Q: What does DFT (r2SCAN) give for MgNi2Te3 (P6_322) ((0001) biaxial strain, ε = +0.8%)?
A: The lattice parameter a is 7.158 Å, the unit-cell edge length c is 5.687 Å, the crystallographic density Dx is 6.902 g cm⁻³, the average nearest-neighbor distance is 2.736 Å, the minimum first-shell distance around Te is 2.692 Å and the largest Te–ligand distance in the first coordination shell is 2.822 Å.

Q: What does DFT (r2SCAN) give for Ag2HgSnSTe3 (Cm) ((010) biaxial strain, ε = -1.6%)?
A: The lattice parameter a is 8.680 Å, the b is 9.135 Å, the unit-cell edge length c is 7.554 Å, the crystallographic density Dx is 6.401 g cm⁻³, the average nearest-neighbor distance is 2.614 Å and the minimum first-shell distance around S is 2.437 Å.

Q: What does DFT (r2SCAN) give for Ni8Ge (I4/mmm)?
A: The lattice parameter a is 7.410 Å, the unit-cell edge length c is 3.527 Å, the crystallographic density Dx is 9.297 g cm⁻³ and the average nearest-neighbor distance is 2.458 Å.

Task: estimate the DFT (r2SCAN) result for Sc3Se2S2 (C2/m) (-1% uniaxial strain along [010]).
Answer: lattice parameter a 13.99 Å, b 3.758 Å, unit-cell edge length c 6.590 Å, crystallographic density Dx 3.808 g cm⁻³, average nearest-neighbor distance 2.604 Å and minimum first-shell distance around Sc 2.545 Å

Q: What does DFT (r2SCAN) give for LaIrPd (Imma) (+4.5% biaxial strain in the (001) plane)?
A: The lattice parameter a is 5.682 Å, the b is 5.719 Å, the unit-cell edge length c is 7.334 Å, the crystallographic density Dx is 12.19 g cm⁻³, the average nearest-neighbor distance is 2.833 Å and the minimum first-shell distance around La is 3.050 Å.

Task: estimate the DFT-PBEsol result for Fe2Co2Pd3 (R3m) ((0001) biaxial strain, ε = +0.8%).
Answer: lattice parameter a 2.690 Å, unit-cell edge length c 43.09 Å, crystallographic density Dx 10.13 g cm⁻³, average nearest-neighbor distance 2.476 Å, minimum first-shell distance around Pd 2.592 Å and largest Pd–ligand distance in the first coordination shell 2.801 Å

Q: What does HSE06+D3 give for C2Cl2FNS (P2_12_12_1) ((001) biaxial strain, ε = +3.6%)?
A: The lattice parameter a is 6.195 Å, the b is 8.740 Å, the unit-cell edge length c is 11.28 Å, the crystallographic density Dx is 1.740 g cm⁻³, the average nearest-neighbor distance is 1.456 Å and the minimum first-shell distance around Cl is 1.742 Å.
When C2Cl2FNS (P212121) is measured, a = 5.933, b = 8.387, c = 11.57 Å (193 K, diffraction, on the paper's own axes).

Q: What does HSE06+D3 give for C14H8Se2 (Pbca) (at 4 GPa)?
A: The lattice parameter a is 6.227 Å, the b is 8.421 Å, the unit-cell edge length c is 17.51 Å, the crystallographic density Dx is 2.417 g cm⁻³, the average nearest-neighbor distance is 1.224 Å and the minimum first-shell distance around Se is 1.864 Å.
When C14H8Se2 (Pbca) is measured, a = 6.542, b = 9.1, c = 19.268 Å (293 K, diffraction, on the paper's own axes).

Q: What does HSE06+D3 give for PICl6 (P-421m)?
A: The lattice parameter a is 9.660 Å, the unit-cell edge length c is 5.658 Å, the crystallographic density Dx is 2.331 g cm⁻³ and the average nearest-neighbor distance is 2.164 Å.
Experiment gives it a = 9.26, c = 5.68 Å (crystal structure determination) and a density of 2.53 g/cm³ (tetragonal, single crystal, X-ray density from lattice constants, X-ray diffraction).

Task: estimate the DFT-PBEsol result for TiCo2Al2 (R3m) (uniaxial [0001] strain of -3%).
Answer: lattice parameter a 2.773 Å, unit-cell edge length c 29.08 Å, crystallographic density Dx 5.652 g cm⁻³, average nearest-neighbor distance 2.428 Å, minimum first-shell distance around Co 2.424 Å and largest Co–ligand distance in the first coordination shell 2.773 Å

Task: estimate the DFT (r2SCAN) result for Sr2IrInO6 (C2/m).
Answer: lattice parameter a 9.846 Å, b 5.668 Å, unit-cell edge length c 5.797 Å, crystallographic density Dx 7.265 g cm⁻³, average nearest-neighbor distance 2.096 Å and lattice angle β of the conventional cell 125.2 deg

Q: What does DFT (r2SCAN) give for ZrTa4Mo (Amm2) ((010) biaxial strain, ε = +1.5%)?
A: The lattice parameter a is 4.816 Å, the b is 3.231 Å, the unit-cell edge length c is 14.27 Å, the crystallographic density Dx is 13.63 g cm⁻³, the average nearest-neighbor distance is 2.791 Å and the minimum first-shell distance around Ta is 2.762 Å.

Task: estimate the DFT (r2SCAN) result for Nb15In (Pm-3m).
Answer: lattice parameter a 6.628 Å, crystallographic density Dx 8.604 g cm⁻³ and average nearest-neighbor distance 2.833 Å

Q: What does DFT (r2SCAN) give for Mo2In2C (P6_3/mmc) ((0001) biaxial strain, ε = +2%)?
A: The lattice parameter a is 3.219 Å, the unit-cell edge length c is 19.10 Å, the crystallographic density Dx is 8.402 g cm⁻³, the average nearest-neighbor distance is 2.418 Å, the minimum first-shell distance around In is 2.816 Å and the largest In–ligand distance in the first coordination shell is 3.219 Å.

Q: What does DFT (r2SCAN) give for Ba2RuFeO6 (Fm-3m) (+0.75% uniaxial strain along [111])?
A: The lattice parameter a is 8.046 Å, the crystallographic density Dx is 6.729 g cm⁻³, the average nearest-neighbor distance is 2.159 Å, the minimum first-shell distance around Ba is 2.836 Å, the largest Ba–ligand distance in the first coordination shell is 2.855 Å and the mean transverse strain ε_trans is -0.177 %.

Q: What does DFT (r2SCAN) give for LiTiPb2O6 (I4/m)?
A: The lattice parameter a is 5.640 Å, the unit-cell edge length c is 7.442 Å, the crystallographic density Dx is 7.928 g cm⁻³ and the average nearest-neighbor distance is 2.004 Å.

Task: estimate the DFT (r2SCAN) result for MgBeZn2S4 (I-42m).
Answer: lattice parameter a 5.374 Å, unit-cell edge length c 10.43 Å, crystallographic density Dx 3.222 g cm⁻³ and average nearest-neighbor distance 2.220 Å

Q: What does DFT (r2SCAN) give for Ni3Ga (I4/mmm)?
A: The lattice parameter a is 3.646 Å, the unit-cell edge length c is 6.657 Å, the crystallographic density Dx is 9.223 g cm⁻³ and the average nearest-neighbor distance is 2.469 Å.

Q: What does hybrid DFT (HSE06) give for Cs2Sr2PAs (P4mm) (-2.25% biaxial strain in the (001) plane)?
A: The lattice parameter a is 5.309 Å, the unit-cell edge length c is 8.362 Å, the crystallographic density Dx is 3.854 g cm⁻³, the average nearest-neighbor distance is 3.250 Å, the minimum first-shell distance around Cs is 3.600 Å and the largest Cs–ligand distance in the first coordination shell is 3.628 Å.

Task: estimate the r2SCAN+D3(BJ) result for C4H5IN2O (P-1) (at 2 GPa).
Answer: lattice parameter a 6.243 Å, b 7.152 Å, unit-cell edge length c 7.001 Å, crystallographic density Dx 2.726 g cm⁻³, average nearest-neighbor distance 1.240 Å and minimum first-shell distance around I 2.046 Å
As measured, C4H5IN2O (P-1) has a = 6.526, b = 7.349, c = 7.64 Å (single crystal, 293 K, single-crystal diffraction, on the paper's own axes).

Task: estimate the DFT (r2SCAN) result for Pt3AuPd2Cu6 (I4mm).
Answer: lattice parameter a 3.967 Å, unit-cell edge length c 20.73 Å, crystallographic density Dx 14.02 g cm⁻³, average nearest-neighbor distance 2.620 Å, minimum first-shell distance around Cu 2.609 Å and largest Cu–ligand distance in the first coordination shell 2.805 Å

Task: estimate the HSE06+D3 result for C8H2Cl4O4 (C2/m) (at 1.5 GPa).
Answer: lattice parameter a 8.040 Å, b 11.15 Å, unit-cell edge length c 5.345 Å, crystallographic density Dx 2.110 g cm⁻³, average nearest-neighbor distance 1.335 Å and minimum first-shell distance around Cl 1.696 Å

Task: estimate the DFT (r2SCAN) result for Ru5Pt4 (I4/mmm) (+1% uniaxial strain along [110]).
Answer: lattice parameter a 8.210 Å, unit-cell edge length c 3.825 Å, crystallographic density Dx 16.56 g cm⁻³, average nearest-neighbor distance 2.654 Å, minimum first-shell distance around Pt 2.665 Å and largest Pt–ligand distance in the first coordination shell 2.879 Å

Q: What does DFT (r2SCAN) give for PbSiGe6 (I-4) (-0.75% biaxial strain in the (110) plane)?
A: The lattice parameter a is 5.784 Å, the unit-cell edge length c is 11.50 Å, the crystallographic density Dx is 5.793 g cm⁻³, the average nearest-neighbor distance is 2.462 Å, the minimum first-shell distance around Ge is 2.419 Å and the largest Ge–ligand distance in the first coordination shell is 2.667 Å.

Q: What does DFT (r2SCAN) give for YCoIr4 (Cmmm) (at 5 GPa)?
A: The lattice parameter a is 5.287 Å, the b is 8.644 Å, the unit-cell edge length c is 4.209 Å, the crystallographic density Dx is 15.83 g cm⁻³, the average nearest-neighbor distance is 2.566 Å and the minimum first-shell distance around Co is 2.464 Å.

Task: estimate the DFT (r2SCAN) result for MoRh8 (I4/mmm).
Answer: lattice parameter a 8.104 Å, unit-cell edge length c 3.816 Å, crystallographic density Dx 12.18 g cm⁻³, average nearest-neighbor distance 2.664 Å, minimum first-shell distance around Mo 2.669 Å and largest Mo–ligand distance in the first coordination shell 2.686 Å

Q: What does r2SCAN+D3(BJ) give for C28H20N2O4 (C2/c) (at 3 GPa)?
A: The lattice parameter a is 22.57 Å, the unit-cell edge length c is 15.47 Å, the crystallographic density Dx is 1.688 g cm⁻³, the average nearest-neighbor distance is 1.156 Å, the minimum first-shell distance around N is 1.376 Å and the largest N–ligand distance in the first coordination shell is 1.445 Å.
In experiments on C28H20N2O4 (C2/c), a = 23.385, b = 5.364, c = 17.487 Å (single crystal, 123 K, single-crystal X-ray diffraction, on the paper's own axes).

Task: estimate the DFT (r2SCAN) result for InGa3BSb5 (R3m).
Answer: lattice parameter a 4.277 Å, unit-cell edge length c 52.90 Å, crystallographic density Dx 5.608 g cm⁻³ and average nearest-neighbor distance 2.568 Å

Q: What does DFT (r2SCAN) give for Y6PbGe3Si4 (P1) ((001) biaxial strain, ε = -3%)?
A: The lattice parameter a is 5.634 Å, the b is 7.238 Å, the unit-cell edge length c is 8.396 Å, the crystallographic density Dx is 5.952 g cm⁻³, the average nearest-neighbor distance is 2.611 Å and the minimum first-shell distance around Si is 2.371 Å.

Task: estimate the r2SCAN+rVV10 result for SnGe8C7 (P3m1).
Answer: lattice parameter a 3.128 Å, unit-cell edge length c 27.28 Å, crystallographic density Dx 5.631 g cm⁻³ and average nearest-neighbor distance 1.984 Å

Q: What does DFT (r2SCAN) give for Pd2AuTe6 (P-31m) ((0001) biaxial strain, ε = -1.2%)?
A: The lattice parameter a is 7.046 Å, the unit-cell edge length c is 5.259 Å, the crystallographic density Dx is 8.633 g cm⁻³, the average nearest-neighbor distance is 2.730 Å, the minimum first-shell distance around Au is 2.817 Å and the largest Au–ligand distance in the first coordination shell is 2.817 Å.

Q: What does r2SCAN+rVV10 give for ZrGeTe4 (Cmc2_1) (at 1.5 GPa)?
A: The lattice parameter a is 3.979 Å, the b is 15.74 Å, the unit-cell edge length c is 10.98 Å, the crystallographic density Dx is 6.515 g cm⁻³, the average nearest-neighbor distance is 2.727 Å and the average distance from the Zr site to its 8 nearest neighbors is 2.964 Å.
Measurements on ZrGeTe4 (orthorhombic layered, Cmc21) find a = 3.986, b = 15.95, c = 11.021 Å (single crystal XRD, on the paper's own axes).